formula	space group	system	method	result	lab value
trigonal Mg<sub>2</sub>SeTe	No. 156	(11-20) surface plane, 13.2 Å thick film	HISS	computed minimum direct band gap 3.567 eV	-
GeSi5	P21/m	(010) surface, 5.8 Å film, hydrogen-capped	HSE03	computed minimum direct band gap 1.984 eV	-
orthorhombic MgHg<sub>2</sub>Te<sub>3</sub>	No. 36	(1 0 0) surface plane, 6.9 Å thick film	HSE06	computed minimum direct band gap 2.471 eV	-
trigonal Pb<sub>6</sub>STe<sub>5</sub>	No. 164	-	GLLB-SC	computed minimum direct band gap 1.312 eV	-
rhombohedral In<sub>5</sub>N<sub>2</sub>As<sub>2</sub>Sb	No. 160	(11-20) surface plane, 8.0 Å thick film	r²SCAN	computed minimum direct band gap 0.305 eV	-
CdTe	Pnma	(100) surface, 14.1 Å film	HSE06	computed minimum direct band gap 1.420 eV	bulk CdTe (zincblende, F-43m): band gap = 1.43 eV (298 K)
trigonal CaZn<sub>2</sub>Bi<sub>2</sub>	No. 164	(10-11) surface plane, 10.4 Å thick film	HSE06	computed minimum direct band gap 0.932 eV	-
rhombohedral KBiSeTe	No. 160	(11-20) surface plane, 8.7 Å thick film	HISS+SOC	computed minimum direct band gap 1.727 eV	-
rhombohedral LaHCl<sub>2</sub>	No. 160	2D sheet, 3-layer slab	HISS+SOC	computed minimum direct band gap 6.422 eV	-
monoclinic Li<sub>2</sub>PbO<sub>3</sub>	No. 15	-	GGA-PBEsol	computed minimum direct band gap 1.251 eV	-
monoclinic Sn<sub>3</sub>Se<sub>4</sub>	No. 12	(0 0 1) surface plane, 6.2 Å thick film	HISS	computed minimum direct band gap 2.060 eV	-
monoclinic Cu<sub>2</sub>ZrS<sub>3</sub>	No. 12	(1 0 0) surface plane, 9.1 Å thick film	HSE06	computed minimum direct band gap 2.054 eV	-
tetragonal Zn<sub>2</sub>SnSiAs<sub>4</sub>	No. 121	(1 0 0) surface plane, 8.5 Å thick film	HISS	computed minimum direct band gap 0.801 eV	-
InAl2B2As5	R3m	(11-20) surface, 7.6 Å film	r2SCAN+D3(BJ)	computed minimum direct band gap 1.239 eV	-
orthorhombic Y<sub>2</sub>S<sub>2</sub>Se	No. 71	-	HSEsol	computed minimum direct band gap 3.092 eV	-
monoclinic ScCuSSe	No. 12	(1 0 0) surface plane, 18.6 Å thick film	HSE06	computed minimum direct band gap 1.730 eV	-
trigonal BaTa<sub>2</sub>O<sub>6</sub>	No. 162	(10-11) surface plane, 10.7 Å thick film	HSE06	computed minimum direct band gap 6.069 eV	bulk BaTa2O6 (tetragonal, P4/mbm): band gap = 3.8 eV
Al<sub>2</sub>BP<sub>3</sub>	-	(100) slab, around 7 Å in thickness, indices relative to the ordered structure's axes	HISS	computed minimum direct band gap 1.928 eV	-
monoclinic LaYCrN<sub>4</sub>	No. 11	-	HSE06	computed minimum direct band gap 2.395 eV	-
Li2O	P42/mnm	(001) surface, 13.8 Å film	LDA	computed minimum direct band gap 3.281 eV	-
triclinic Ca<sub>2</sub>CrN<sub>3</sub>	No. 2	(1 0 0) surface plane, 14.1 Å thick film	HSE06	computed minimum direct band gap 2.093 eV	-
rhombohedral Ga<sub>5</sub>N<sub>2</sub>P<sub>2</sub>Sb	No. 160	(11-20) surface plane, 7.3 Å thick film	HISS+SOC	computed minimum direct band gap 0.855 eV	-
rhombohedral Sn<sub>3</sub>PtS<sub>8</sub>	No. 166	2D sheet, 1 monolayer	HSE06+D3	computed minimum direct band gap 2.607 eV	-
anatase-type ZrO<sub>2</sub>	No. 141	(1 1 0) surface plane, 7.1 Å thick film	HSE06@PBE	computed minimum direct band gap 5.193 eV	bulk ZrO2 (monoclinic, P21/c): smallest direct gap = 5.3 eV (electron energy loss spectroscopy)
CsPSSe2	Immm	(110) surface, 5.7 Å film	LDA	computed minimum direct band gap 1.616 eV	-
Ga2TeSe	P3m1	sheet, 2 layers	PBE0@PBE	computed minimum direct band gap 2.327 eV	GaTe0.5Se0.5 (alloy, monoclinic, C2/m): band gap = 1.8 eV (nanostructure, photoluminescence)
monoclinic K<sub>2</sub>CaSn<sub>2</sub>S<sub>4</sub>	No. 12	(0 1 0) surface plane, 6.0 Å thick film	HSE06	computed minimum direct band gap 2.629 eV	-
orthorhombic IrAsTe	No. 31	-	HSE06	computed minimum direct band gap 1.871 eV; direction-averaged hole mass m<sub>h</sub> (harmonic mean) 0.258 m₀	-
half-Heusler ScNiSb	-	(1 1 0) surface plane, 8.5 Å thick film	HSE06	computed minimum direct band gap 0.546 eV	-
BaZnSe2	Pnma	-	r²SCAN	computed minimum direct band gap 2.338 eV	-
AuSbS2	P-1	(010) surface, 11.6 Å film	HSE06	computed minimum direct band gap 1.638 eV	-
Sn2PtSe6	C2/m	-	HISS+SOC	computed minimum direct band gap 1.816 eV	-